Computed values

compound	symmetry	case	measured	theory	result
W2SSe3	P3m1	+0.75% uniaxial strain along [1-100]	-	r2SCAN+D3(BJ)	lattice constant a 3.281 Å; lattice constant c 12.89 Å; density 8.838 g/cm³; mean distance to the nearest neighbour 2.488 Å; shortest distance from W to its first shell of neighbours 2.419 Å; longest distance from W to its first shell of neighbours 2.535 Å
ordered Ge2.5Si0.5N4	#6	-	-	DFT (PBE)	lattice constant a 8.040 Å; lattice constant b 3.081 Å; lattice constant c 8.055 Å; density 4.831 g/cm³; mean distance to the nearest neighbour 1.821 Å; β of the conventional cell 119.9 °
ordered Cd0.75Hg0.25O	#12	-	-	DFT (PBE)	lattice constant a 11.74 Å; lattice constant b 3.477 Å; lattice constant c 5.874 Å; density 8.656 g/cm³; mean distance to the nearest neighbour 2.177 Å; β of the conventional cell 105.7 °
O7 Pb3 Zr2	#139	12 GPa	-	r2SCAN meta-GGA	lattice constant a 4.061 Å; lattice constant c 20.55 Å; density 8.977 g/cm³; mean distance to the nearest neighbour 2.148 Å; shortest distance from Zr to its first shell of neighbours 2.031 Å; longest distance from Zr to its first shell of neighbours 2.091 Å
WMoPt3Al7	P312	-	-	DFT (PBE)	lattice constant a 4.976 Å; lattice constant c 8.549 Å; density 9.544 g/cm³; mean distance to the nearest neighbour 2.692 Å
PbGeSi14	P-42m	-	-	DFT (PBEsol)	lattice constant a 5.527 Å; lattice constant c 11.06 Å; density 3.307 g/cm³; mean distance to the nearest neighbour 2.378 Å; shortest distance from Ge to its first shell of neighbours 2.384 Å; longest distance from Ge to its first shell of neighbours 2.384 Å
As2 Ca1 Co1 Ni1	#119	-1% (110) biaxial strain	-	DFT (PBEsol)	lattice constant a 3.997 Å; lattice constant c 9.915 Å; density 6.451 g/cm³; mean distance to the nearest neighbour 2.469 Å; shortest distance from Ni to its first shell of neighbours 2.316 Å; longest distance from Ni to its first shell of neighbours 2.316 Å
rubidium iodide	#194	1 GPa	RbI (Fm-3m) at ambient pressure: density = 3.5 g/cm³ (initial density of shock-compression sample)	DFT (PBE)	lattice constant a 5.004 Å; lattice constant c 8.895 Å; density 3.656 g/cm³; mean distance to the nearest neighbour 3.646 Å; mean distance from the Rb site to its 6 nearest neighbours 3.646 Å
Pb2GeS3	P-3m1	+2.4% biaxial strain in the (0001) plane	-	DFT (PBEsol)	lattice constant a 4.122 Å; lattice constant c 9.731 Å; density 6.764 g/cm³; mean distance to the nearest neighbour 2.852 Å; shortest distance from Ge to its first shell of neighbours 2.762 Å; longest distance from Ge to its first shell of neighbours 2.762 Å
As1 Nb3 P3 Ta1	#8	+1% (001) biaxial strain	-	DFT (PBEsol)	lattice constant a 11.97 Å; lattice constant b 3.385 Å; lattice constant c 6.636 Å; density 8.084 g/cm³; mean distance to the nearest neighbour 2.531 Å; shortest distance from Ta to its first shell of neighbours 2.515 Å
ordered Ge0.75Si0.25O2	#148	uniaxially strained by +0.8% along [1-100]	-	DFT (PBEsol)	lattice constant a 6.573 Å; lattice constant c 8.158 Å; density 6.133 g/cm³; mean distance to the nearest neighbour 1.856 Å; shortest distance from Ge to its first shell of neighbours 1.893 Å; longest distance from Ge to its first shell of neighbours 1.965 Å
Mn1 Ni6 Pt1	#123	-	-	DFT (PBEsol)	lattice constant a 3.556 Å; lattice constant c 7.133 Å; density 11.09 g/cm³; mean distance to the nearest neighbour 2.489 Å
F1 Li2 N1	#187	10 GPa	-	DFT (PBEsol)	lattice constant a 2.900 Å; lattice constant c 8.536 Å; density 2.505 g/cm³; mean distance to the nearest neighbour 1.796 Å; shortest distance from F to its first shell of neighbours 1.989 Å; longest distance from F to its first shell of neighbours 2.061 Å
IrMoO5	Amm2	-0.8% biaxial strain in the (001) plane	-	DFT (PBEsol)	lattice constant a 3.723 Å; lattice constant b 3.877 Å; lattice constant c 12.39 Å; density 6.839 g/cm³; mean distance to the nearest neighbour 1.873 Å; shortest distance from O to its first shell of neighbours 1.778 Å
Pb2ZrTaO6	P4/mmm	-	-	DFT (PBEsol)	lattice constant a 4.096 Å; lattice constant c 8.188 Å; density 9.461 g/cm³; mean distance to the nearest neighbour 2.193 Å
Ge1 Mg3 O4	#8	3 GPa	-	rev-vdW-DF2	lattice constant a 4.251 Å; lattice constant b 4.194 Å; lattice constant c 9.629 Å; density 4.130 g/cm³; mean distance to the nearest neighbour 2.009 Å; shortest distance from Mg to its first shell of neighbours 1.971 Å
Au1 Rb1 Se1	#63	-	a = 6.782, b = 8.332, c = 6.744 Å (diffraction, on the paper's own axes)	DFT (PBE)	lattice constant a 6.947 Å; lattice constant b 8.418 Å; lattice constant c 7.298 Å; density 5.625 g/cm³; mean distance to the nearest neighbour 2.804 Å; shortest distance from Rb to its first shell of neighbours 3.509 Å
Ge2 Ni1 Pd1	#31	-	-	DFT (PBEsol)	lattice constant a 3.519 Å; lattice constant b 5.536 Å; lattice constant c 5.978 Å; density 8.850 g/cm³; mean distance to the nearest neighbour 2.406 Å
Ca1 Sb2 Zn2	#139	4 GPa	-	DFT (PBEsol)	lattice constant a 4.003 Å; lattice constant c 13.95 Å; density 6.156 g/cm³; mean distance to the nearest neighbour 2.819 Å; mean distance from the Zn site to its 8 nearest neighbours 2.766 Å
Rb2MnTe2	Ibam	at 4 GPa	Rb2MnTe2 (Ibam): a = 7.667, b = 14.571, c = 6.996 Å (diffraction, on the paper's own axes)	DFT (PBEsol)	lattice constant a 7.155 Å; lattice constant b 13.82 Å; lattice constant c 6.663 Å; density 4.851 g/cm³; mean distance to the nearest neighbour 2.961 Å; shortest distance from Te to its first shell of neighbours 2.658 Å
CoAg	P-6m2	no spin	-	DFT (PBEsol)	lattice constant a 2.648 Å; lattice constant c 4.418 Å; density 10.33 g/cm³; mean distance to the nearest neighbour 2.648 Å
Ge2 Sb1 Te5 Y1	#156	uniaxially strained by +0.8% along [0001]	-	rev-vdW-DF2	lattice constant a 4.267 Å; lattice constant c 17.35 Å; density 6.035 g/cm³; mean distance to the nearest neighbour 2.981 Å; shortest distance from Te to its first shell of neighbours 2.928 Å; longest distance from Te to its first shell of neighbours 3.272 Å
fluorite-type nickel disilicide	-	-	a = 5.406 Å (cubic), density = 4.83 g/cm³	DFT (PBE)	lattice constant a 5.445 Å; density 4.727 g/cm³; mean distance to the nearest neighbour 2.358 Å
Mn3SnN	R-3m	+1.6% biaxial strain in the (0001) plane	-	DFT (PBE)	lattice constant a 5.645 Å; lattice constant c 7.013 Å; density 7.659 g/cm³; mean distance to the nearest neighbour 2.169 Å; shortest distance from N to its first shell of neighbours 2.005 Å; longest distance from N to its first shell of neighbours 2.005 Å